First-principles data

Crystal; Symmetry; System; Theory; Remark; Result; measured
L10 ZnPt; -; -; DFT-PBEsol; -; "electronic DOS in a window of about ±0.4 eV centered on the Fermi energy 0.215 states/eV per atom; frequency of the highest optical mode at Γ in the computed cell 223.3 cm-1"; -
Ag3ZrF7; Cm; -; r²SCAN+D3(BJ)+SOC; doubtful: it includes the strain energy of another functional's geometry; enthalpy of formation -2.47 eV per atom; -
BaAu2Ni; R-3m; -; MACE-MPA-0 (machine-learned potential); -; "G_VRH 21.38 GPa; aggregate Young's modulus Y (VRH) 56.16 GPa; elastic constant C11 100.2 GPa; elastic constant C12 37.52 GPa; elastic constant C13 26.22 GPa; elastic constant C33 77.00 GPa"; -
RbFeTe2; C2/c; -; DFT (r2SCAN); doubtful; conduction-band effective mass 2.08 mₑ; -
ordered Sc0.5Al0.5N; R-3m; -; DFT (LDA); -; volume 9.5 Å^3/atom; -
CdZnSnSe4; I-4; +2% biaxial strain in the (001) plane; DFT-PBEsol; -; "elastic strain energy 2.757 meV atom⁻¹; average in-plane normal stress (+ tensile, − compressive) 0.811 GPa"; -
2H-YCuO2; P63/mmc; -; PET-OMat-S (machine-learned potential); -; volume 15.6 Å^3/atom; -
cubic boron arsenide; -; under uniaxial strain of +3% in the [001] direction; PBEsol+D3; -; "elastic strain energy 8.969 meV atom⁻¹; stress along the uniaxial loading direction (positive for tension) 6.976 GPa"; -
ordered PbSe0.5S1.5; Pm; -; PET-OMat-S (machine-learned potential); -; enthalpy of formation -0.28 eV per atom; -
rhombohedral perovskite lanthanum aluminum oxide; -; -; DFT (r2SCAN); -; "lowest optical phonon frequency at Γ (imaginary shown as negative) 33.54 cm-1; orientation-averaged phonon thermal conductivity at 300 K 10.34 W/(m·K); κph(300 K) perpendicular to the c axis 9.608 W/(m·K); c-axis lattice thermal conductivity at 300 K 11.79 W/(m·K); directionally averaged lattice thermal conductivity at 300 K without isotope scattering 10.35 W/(m·K)"; thermal conductivity 0.32 W/(cm K) (single crystal, substrate at superconducting YBCO bolometer operating temperature), thermal conductivity 9 W/(m K) (295 K)
K3ClBr2; P-3m1; at 0.5 GPa; DFT (LDA); -; "lowest optical phonon frequency at Γ (imaginary shown as negative) 68.91 cm-1; mean electronic dielectric constant ε∞ 2.714; zero-frequency electronic refractive index (directional average) 1.647; Δn (ne − no) -0.002"; -
stibnite-type bismuth trisulfide; -; -; rVV10; -; volume 26.0 Å^3/atom; volume 25.11 Å³/atom (diffraction)
Ba6SrCa2Zn3; Cmm2; -; hybrid DFT (HSE06); -; volume 46.0 Å^3/atom; -
GeSb2Te4; R3m; -1% biaxial strain in the (0001) plane; r²SCAN+rVV10; -; "elastic strain energy 1.669 meV atom⁻¹; average in-plane normal stress (+ tensile, − compressive) -0.856 GPa"; -
HfNb2TaC4; P2/m; -; DFT (r2SCAN); -; "dimensionless electron–phonon coupling λel-ph 0.814; electronic mean free path ℓ at 300 K 3.714 nm"; -
CdBe6S7; R3m; -; DFT-PBEsol; -; θD from the mean sound velocity 551.2 K; -
NaYSeTe; I212121; -; DFT (r2SCAN); -; volume 33.8 Å^3/atom; -
hcp Ru; P63/mmc; -2% uniaxial strain along [1-100]; DFT-PBEsol; -; "electronic DOS in a window of about ±0.2 eV centered on the Fermi energy 0.778 states/eV per atom; ⟨vF⟩ 6.717 10⁵ m/s; stress along the uniaxial loading direction (positive for tension) -11.58 GPa"; -
ordered Cs0.5K0.5ZnP; P-3m1; -; DFT (r2SCAN); -; hole effective mass (harmonic mean over directions) 0.223 mₑ; -
rock-salt strontia; Fm-3m; +1.6% (001) biaxial strain; DFT (r2SCAN); -; "ρ 4.894 g cm⁻³; avg. NN distance rNN 2.559 Å; shortest O–neighbor distance in the first coordination shell 2.559 Å; maximum first-shell bond length around oxygen 2.621 Å; εzz (z normal to the (001) plane) -0.823 %"; unstrained SrO (rock-salt, Fm-3m): density 5.1 g/cm³
Al2B4As3Sb3; P3m1; at the lattice parameters of Ga2B4As3Sb3; DFT-PBEsol; -; lowest optical phonon frequency at Γ (imaginary shown as negative) 47.86 cm-1; -
NbVFe; Imma; -2.4% biaxial strain in the (010) plane; DFT (r2SCAN); -; "electronic DOS in a window of about ±0.2 eV centered on the Fermi energy 1.014 states/eV per atom; elastic strain energy 21.20 meV atom⁻¹; average in-plane normal stress (+ tensile, − compressive) -10.72 GPa"; -
Ba2PtO4; Cmmm; -; evGW0@r²SCAN; -; calculated smallest valence-to-conduction band gap at the same k-point 2.758 eV; -
W7Ir; C2/m; -; SevenNet-0 (machine-learned potential); -; lowest optical phonon frequency at Γ (imaginary shown as negative) 27.09 cm-1; -